[rigid-ion Morse (force field)] Ba2O9SrTi3 (P4mm), under biaxial strain of -1.2% in the (001) plane (remark: doubtful): energy relative to the unstrained cell = 2.638 meV/atom, mean in-plane stress, positive in tension = -2.842 GPa
[PET-OMAD-S (machine-learned potential)] fluorite magnesium fluoride (Fm-3m), -2% uniaxial strain parallel to [110]: volume = 10.0 Å³/atom; vs measured: unstrained MgF2 (P42/mnm): volume = 10.88 Å³/atom (diffraction)
[HSE06@PBE] Sb2SeTe2, sheet, in-plane εxx = εyy = +3.6% (remark: doubtful): ionization energy = 5.35 eV
[GW (G0W0 from PBE)] Mg2SSe (P-4m2): calculated band gap = 4.28 eV
[r²SCAN0] In2PAs (Pm), +1% biaxial strain in the (001) plane: calculated smallest direct gap = 1.658 eV
[DFT-PBE] NaMnF3 (sodium manganese trifluoride) (Pm-3m) (remark: not the ground state): energy of formation = -2.43 eV/atom
[DFT-PBE] rock-salt ZrC (Fm-3m), +4.5% uniaxial strain along [001], other dimensions held: lowest optical phonon at the zone centre (negative if imaginary) = 299.9 cm⁻¹
[DFT-PBEsol] wurtzite silicon carbide (remark: doubtful: it includes the strain energy of another functional's geometry): energy of formation = -0.27 eV/atom; vs measured: SiC (cubic, F-43m): formation enthalpy = -66.9 kJ/mol (298 K)
[MACE-MPA-0 (machine-learned potential)] B20 AlPt, under 2 GPa pressure: volume = 14.5 Å³/atom
[rigid-ion Morse (force field)] wurtzite zinc(II) oxide, under 4 GPa pressure: volume = 11.3 Å³/atom; vs measured: ZnO (P63mc) at ambient pressure: volume = 11.90 Å³/atom (293 K, diffraction)
[optB86b-vdW] NiAs-type molybdenum mononitride (P63/mmc), under 10 GPa pressure: density of states within about 0.2 eV of the Fermi level = 0.463 states/eV per atom, mean Fermi velocity = 7.001 10⁵ m/s
[PBE0@PBE] wurtzite ZnS (P63mc): calculated band gap = 3.96 eV; vs measured: band gap = 3.91 eV (2H, 2 K, gap at Gamma)
[DFT-PBE] Cu2MgO4 (I41/a), under 1.5 GPa pressure: change in volume = -1.166 %
[DFT-PBE] GeSi7 (P-43m): energy of formation = 0.01 eV/atom
[PET-OMat-S (machine-learned potential)] CRu3Sc (Pm-3m) (remark: without LO-TO splitting): top optical phonon = 507 cm-1
[WC] CdGeI6, sheet: electron affinity = 5.65 eV